First-principles data

Y2Sc3InSb6 [Cm, No. 8] by DFT (PBE) => density ρ 5.752 g/cc, average nearest-neighbor distance 2.991 Å, unit-cell parameter a 18.77 Å, b 4.240 Å, c 8.616 Å, conventional-cell β 102.8 °
Au2Sb [P4/nmm, No. 129] by DFT (PBE) => density ρ 13.26 g/cc, average nearest-neighbor distance 2.858 Å, unit-cell parameter a 4.253 Å, c 7.137 Å, first-shell ⟨d⟩ at the Au site 3.003 Å
Heusler Rh2NiSn by DFT (PBEsol) => density ρ 11.11 g/cc, average nearest-neighbor distance 2.650 Å, unit-cell parameter a 6.119 Å, Ni-site bond length averaged over the 8 nearest neighbours 2.650 Å; vs experimental value: a = 6.136 Å (L2_1 Heusler, 293 K)
Pt2Ge [P63/mmc] by DFT (PBE) => density ρ 16.09 g/cc, average nearest-neighbor distance 2.592 Å, unit-cell parameter a 4.232 Å, c 6.159 Å, first-shell ⟨d⟩ at the Pt site 2.832 Å
InAlN2 [P3m1, No. 156] by DFT (PBE) => density ρ 5.314 g/cc, average nearest-neighbor distance 1.986 Å, unit-cell parameter a 3.344 Å, c 21.92 Å, Al-site bond length averaged over the 4 nearest neighbours 1.976 Å
germanium antimonide [Fm-3m, No. 225], +3% (001) biaxial strain by DFT (PBE) => density ρ 6.218 g/cc, average nearest-neighbor distance 2.888 Å, shortest Ge–neighbor distance in the first coordination shell 2.888 Å, largest Ge–ligand distance in the first coordination shell 2.998 Å, out-of-plane strain normal to (001) -0.770 %
Ca3ZnO4 [R-3m, No. 166] by DFT (r2SCAN) => density ρ 4.070 g/cc, average nearest-neighbor distance 2.319 Å, unit-cell parameter a 3.321 Å, c 31.99 Å, minimum Zn–neighbor distance d_min 2.235 Å
germanium disulfide [P42/nmc, No. 137] by PBE+D3(BJ) => density ρ 3.461 g/cc, average nearest-neighbor distance 2.253 Å, unit-cell parameter a 3.488 Å, c 10.79 Å, minimum Ge–neighbor distance d_min 2.253 Å; vs experimental value: a = 3.469, c = 10.975 Å (powder, Rietveld refinement); GeS2 (phase not stated): density 2.94 g/cm³ (287 K)